First-principles data

Q: What does HSE06@PBE give for WMoO6 (Amm2) (+3.6% shear strain between [100] and [010])?
A: The calculated direct band gap is 2.910 eV.

Task: estimate the GW (G0W0 from PBE) result for PbGeI4 (C2/m, monoclinic).
Answer: calculated direct band gap 1.982 eV

Task: estimate the DFT-PBEsol result for In2GeSiO7 (Cm, monoclinic).
Answer: calculated direct band gap 2.497 eV

In experiments on NaNbO3 (Pbcm), the smallest direct gap is 4.45 eV (295 K, spectroscopic ellipsometry).
Q: What does revPBE give for sodium niobium oxide (Amm2, orthorhombic)?
A: The calculated direct band gap is 3.250 eV.

Task: estimate the DFT-PBEsol result for BaSbCl (Cc, monoclinic) (+1.5% uniaxial strain along [010], other dimensions held) (remark: doubtful: the gap is so narrow that the bands may be crossed or inverted).
Answer: calculated direct band gap 0.244 eV

Task: estimate the DFT-PBEsol result for Al3PAs2 (P3m1, trigonal).
Answer: calculated direct band gap 2.019 eV

Task: estimate the DFT-PBE result for Li2TaPO6 (P4/m, tetragonal).
Answer: calculated direct band gap 2.695 eV

Q: What does GW (G0W0 from PBEsol) give for Zn3S2Se (P3m1, trigonal)?
A: The calculated direct band gap is 2.299 eV.

In experiments on Mg0.25Zn0.75Te (alloy, F-43m), the band gap is 2.4 eV (UV-vis-NIR transmittance).
Task: estimate the DFT-PBEsol result for ordered Mg0.25Zn0.75Te (I-42m, tetragonal).
Answer: calculated direct band gap 1.412 eV

Task: estimate the rev-vdW-DF2 result for WMoTe4 (P-3m1) (+1.6% biaxial strain in the (0001) plane).
Answer: calculated direct band gap 0.792 eV

Task: estimate the WC result for ordered Mg0.75Zn0.25O (C2/m, monoclinic).
Answer: calculated direct band gap 3.667 eV

In the lab, CdS (P63mc) shows a band gap of 2.42 eV (bulk).
Task: estimate the PBE0 result for wurtzite CdS (P63mc).
Answer: calculated direct band gap 2.830 eV

Q: What does DFT-r2SCAN give for ordered Ti0.5Hf0.5O2 (F-43m, cubic)?
A: The calculated direct band gap is 4.590 eV.

Q: What does rVV10 give for Sr3ReH7 (P63/mmc, hexagonal)?
A: The calculated direct band gap is 0.663 eV.

Task: estimate the GFN1-xTB (tight binding) result for ordered Ge0.2Si0.8 (R-3m, rhombohedral) (+1.5% uniaxial strain along [1-100], other dimensions held).
Answer: calculated direct band gap 1.144 eV

Q: What does DFT (LDA) give for Ca3Cd3Sb4 (P-42m, tetragonal) (at 6 GPa)?
A: The calculated direct band gap is 0.663 eV.

Experimentally, ZnGeN2 (Pna21) has a band gap of 3.4 eV (photoluminescence).
Q: What does DFT-r2SCAN give for zinc germanium dinitride (Ima2, orthorhombic) (remark: doubtful: the gap is so narrow that the bands may be crossed or inverted)?
A: The calculated direct band gap is 0.222 eV.

Experimentally, LaLuO3 (Pnma) has an optical gap of 5.6 eV (at an unstated temperature, on a single crystal).
Q: What does WC give for lanthanum lutetium oxide (P3m1, trigonal) (+1% biaxial strain in the (0001) plane)?
A: The calculated direct band gap is 4.302 eV.

Experimentally, unstrained SiO2 (P42/mnm) has an optical gap of 8.75 eV (single crystal, 290 K, optical absorption threshold).
Q: What does HSE06@PBE give for silicon dioxide (C2/c, monoclinic) (-2.25% uniaxial strain along [100], other dimensions held)?
A: The calculated direct band gap is 7.736 eV.

When NaBiS2 (alloy, Fm-3m) is measured, the band gap is 1.4 eV (nanostructure, optical absorption).
Task: estimate the HSE03 result for sodium bismuth disulfide (R-3m, rhombohedral) (+3% uniaxial strain along [11-20]).
Answer: calculated direct band gap 2.035 eV

Q: What does DFT-PBEsol give for ordered Mg2Ge0.5Si0.5O4 (P3m1, trigonal) (-1.5% biaxial strain in the (0001) plane)?
A: The calculated direct band gap is 3.821 eV.

Task: estimate the DFT-HSE06 result for yttrium oxyselenide (I4/mmm, tetragonal).
Answer: calculated direct band gap 3.562 eV

Task: estimate the DFT-PBE result for Ga2Al2GeO8 (C2/m, monoclinic) (-1.2% uniaxial strain along [001]).
Answer: calculated direct band gap 2.877 eV

In the lab, GaAs (zincblende, F-43m) shows a band gap of 1.43 eV.
Task: estimate the DFT-HSE06 result for WZ gallium(III) arsenide.
Answer: calculated direct band gap 1.128 eV

Task: estimate the revPBE result for SrH2 (Fm-3m).
Answer: calculated direct band gap 3.117 eV

Q: What does GW (G0W0 from PBE) give for ordered Sc0.5Ga0.5N (P-4m2, tetragonal)?
A: The calculated direct band gap is 3.427 eV.

Q: What does DFT-HSE06 give for In2AlSb3 (P3m1, trigonal)?
A: The calculated direct band gap is 0.765 eV.

Task: estimate the LAK result for GeSnO3 (Pm-3m, cubic) (on the lattice of GeTiO3).
Answer: calculated direct band gap 2.901 eV

Q: What does DFT-PBE give for Pb2TiSnO6 (P4/mmm, tetragonal) (at 2.5 GPa)?
A: The calculated direct band gap is 1.859 eV.

Task: estimate the DFT-HSE06 result for ordered SnS0.25Se0.5Te0.25 (Pm, monoclinic).
Answer: calculated direct band gap 1.097 eV

Task: estimate the DFT-HSE06 result for ordered W0.5Mo0.5SeTe (P3m1, trigonal).
Answer: calculated direct band gap 1.595 eV

Task: estimate the DFT-r2SCAN result for a sheet of SnPtS4 (+2% uniaxial strain along a shortest lattice vector).
Answer: calculated direct band gap 1.928 eV